{"compound": "WZrMo2S8", "space_group": "P-6m2", "method": "rVV10", "theoretical band gap [eV]": 0.0}
{"compound": "MgZrNi2", "space_group": "Amm2", "method": "vdW-DF3-opt1", "theoretical band gap [eV]": 0.0}
{"compound": "ordered In0.4Ga0.6As0.4Sb0.6", "space_group": "R3m, #160", "system": "biaxially strained by -1% in the (10-10) plane", "method": "DFT-HSE06", "theoretical band gap [eV]": 0.0}
{"compound": "HgNaSbS4", "space_group": "I-4, #82", "method": "mTASK", "theoretical band gap [eV]": 3.0}
{"compound": "Li2CsAsBr6", "space_group": "R-3, #148", "method": "DFT-r2SCAN", "theoretical band gap [eV]": 3.4}
{"compound": "Cd2SrGe2", "space_group": "I4/mmm, #139", "method": "DFT-HSE06", "theoretical band gap [eV]": 0.0}
{"compound": "PtNa2Br6", "space_group": "R-3, #148", "method": "HSE06+D3(BJ)", "theoretical band gap [eV]": 2.6}
{"compound": "InBrCl2", "space_group": "P1, #1", "method": "HSE06+D3", "theoretical band gap [eV]": 4.4}
{"compound": "anatase TiO2", "space_group": "I41/amd", "system": "+1.6% uniaxial strain along [001], other dimensions held", "method": "DFT-HSE06", "theoretical band gap [eV]": 3.7, "expt.": "unstrained TiO2 (anatase, I41/amd): band gap = 3.3 eV (298 K, stated as direct)"}
{"compound": "Y2S3", "space_group": "R-3, #148", "system": "same cell size and shape as Sc2S3", "method": "HSE12+SOC", "theoretical band gap [eV]": 2.9, "expt.": "unstrained Y2S3 (monoclinic, P21/m): band gap = 2.58 eV"}
{"compound": "Al2CuBa", "space_group": "R-3m, #166", "system": "same cell size and shape as BaPtAl2", "method": "HSE12s", "theoretical band gap [eV]": 0.0}
{"compound": "MgBa2S2I2", "space_group": "I4/mmm, #139", "method": "BLYP+D3(BJ)", "theoretical band gap [eV]": 2.3}
{"compound": "Co4MoZr", "space_group": "F-43m, #216", "method": "DFT-HSE06", "theoretical band gap [eV]": 0.0}
{"compound": "Rh2PtSc", "space_group": "P4/mmm, #123", "system": "under an applied pressure of 10 GPa", "method": "DFT-HSE06", "theoretical band gap [eV]": 0.0}
{"compound": "CdZn2Se3", "space_group": "Imm2", "system": "at 4 GPa", "method": "vdW-DF-C09", "theoretical band gap [eV]": 1.2}
{"compound": "Cd3BeSe2Te2", "space_group": "Pmm2, #25", "method": "DFT-HSE06", "theoretical band gap [eV]": 1.6}
{"compound": "YCrO3", "space_group": "R-3c", "system": "on the lattice of LaCrO3", "method": "DFT-HSE06", "theoretical band gap [eV]": 3.9}
{"compound": "In7N2P5", "space_group": "R3m, #160", "method": "DFT-HSE06", "theoretical band gap [eV]": 0.0}
{"compound": "BaPdAs2", "space_group": "Cmcm", "system": "on the lattice of BaPdSb2", "method": "optB88-vdW", "theoretical band gap [eV]": 0.0}
{"compound": "α-HgS", "system": "biaxially strained by -1.6% in the (11-20) plane", "method": "DFT (LDA)", "theoretical band gap [eV]": 1.0, "expt.": "unstrained HgS (P3121): band gap = 2.0 eV (red form)"}
{"compound": "GaCuPdCa", "space_group": "R3m, #160", "method": "DFT-HSE06", "theoretical band gap [eV]": 0.0}
{"compound": "hexagonal diamond Si", "method": "DFT-HSE06", "theoretical band gap [eV]": 1.0, "expt.": "band gap = 1.2 eV (4-layer polytype, optical transmission)"}
{"compound": "LiNaCsF3", "space_group": "I4mm, #107", "method": "AM05", "theoretical band gap [eV]": 6.1}
{"compound": "MgBaO2", "space_group": "P4/nmm, #129", "method": "EV93", "theoretical band gap [eV]": 3.2}